Simulation summary

DFT-r2SCAN run on GeS2 in P42/nmc finished: volume = 23.2 Å³/atom; vs experiment: GeS2 (I-42d): volume = 22.88 Å³/atom (diffraction)
DFT-r2SCAN run on GaTm₂SiSe₄ in P-3m1 finished: volume = 26.6 Å³/atom
r2SCAN+rVV10 run on Hg₃Te₂Se in P4₂/mmc finished: volume = 41.0 Å³/atom
DFT-r2SCAN run on Ni₈H₇ in Fm-3m finished: volume = 6.5 Å³/atom
DFT-r2SCAN run on TaZn₂Cu₃O₆ in C2/m finished: volume = 12.0 Å³/atom
DFT-PBEsol run on CuIr₄B₃ in I4/mcm finished: volume = 10.8 Å³/atom
DFT-r2SCAN run on TiW3C4 in R3m finished: volume = 10.3 Å³/atom
r2SCAN+U run on Zn7OsW8O32 in P2 finished: volume = 11.0 Å³/atom